Within DFT-r2SCAN, monoclinic sodium hexafluorozirconate (Na₂ZrF₆) in C2/c is found to have a cell volume per atom of 12.9 Å^3/atom. Experimentally, Na2ZrF6 (P21/c) has a volume of 13.34 Å³/atom (diffraction).
cubic RePaO₆ in Fd3̄m was studied in DFT-r2SCAN, where its cell volume per atom equals 15.0 Å^3/atom.
Within r²SCAN+rVV10, Na2Eu3 in C2/m is found to have a cell volume per atom of 40.5 Å^3/atom.
orthorhombic ZrCuTlSe₃ in Cmcm was studied in DFT-r2SCAN, where its cell volume per atom equals 24.1 Å^3/atom.